ZrSi2-type Ge2Hf by PBEsol => atomic volume 17.5 A^3/atom [experiment: volume 18.03 Å³/atom (diffraction)]
B2FeNi (space group Pmn21) by PBE (remark: doubtful) => N(E) within ~0.2 eV of E_F 0.366 states/eV per atom
WMo3N2 (space group Pmm2), neutral C interstitial, 24-atom cell by LDA => N(E) within ~0.4 eV of E_F 0.533 states/eV per atom
ScHf3 (space group P63/mmc), (0001) surface, 7.6 Å film by PBE => calculated bandgap energy 0.00 eV